* Hf2VN3 in P-3m1, neutral V vacancy, 24-atom cell, from the pure elements: r2SCAN meta-GGA (remark: doubtful) defect formation energy -0.12 eV
* FeV3Ti2 in R-3m, neutral Ti vacancy defect, pure-element reservoirs, 24-atom supercell: DFT (PBEsol) defect formation energy 4.93 eV
* CuTiZr in I4mm, (100) surface plane, 9.2 Å slab: DFT (PBEsol) work function 3.65 eV
* FeYC in P4_2/mmc, La replacing Y, 1/8 substitution: PBEsol+DMFT largest lasting moment of a d shell in the paramagnet 1.430 μB, largest instantaneous moment of a d shell 2.109 μB
* Nb10Si6C in P-31m, neutral Nb self-interstitial, cell size N_atoms = 34: r2SCAN meta-GGA largest shift of a host atom 0.281 Å
* Y2Mg3 in P4/mmm, (110) surface plane, 10.5 Å slab: HSEsol work function 3.64 eV
* ordered CdSe0.5Te0.5 in P4/nmm, (100) surface plane, 6.2 Å slab: r2SCAN+D4 (remark: doubtful: it includes the strain energy of another functional's geometry) surface energy 0.66 J/m2
* AlZn2SrSi in I4mm, (100) surface plane, 10.6 Å slab: r2SCAN+D3(BJ) surface energy 1.16 J/m2
* MgTeMoO6 in P2_12_12: rVV10 volume 13.4 Å³/atom; vs experimental value: volume = 13.12 Å³/atom (296 K, diffraction)
* PtTi6Ge2 in P-62m, neutral Ge vacancy defect, pure-element reservoirs, 27-atom supercell: r2SCAN meta-GGA defect formation energy 4.04 eV
* Cr3Sr4O10 in I4/mmm, N replacing O (site 2 of 4), 10% N doping: r2SCAN meta-GGA (remark: not the ground state) largest spin moment on one atom 1.965 μB
* ThCr2Si2-type Co2SrSi2 in I4/mmm: HSE06 hybrid DFT theoretical band gap 0.00 eV
* Ag2BaSiS2Te2 in C2, (100) surface plane, 7.1 Å slab: HSE12s (remark: doubtful: it includes the strain energy of another functional's geometry) surface energy 0.18 J/m2
* KHS in R3m, (11-20) surface plane, 4.9 Å slab: HISS electron affinity 1.48 eV
* V3Ru4Zn in R-3m, (11-20) surface, 10.5 Å film: r2SCAN meta-GGA work function 4.86 eV
* PtHfGe in P-62m, (10-10) surface plane, 17.4 Å slab: r2SCAN-L (remark: doubtful: it includes the strain energy of another functional's geometry) surface energy 2.01 J/m2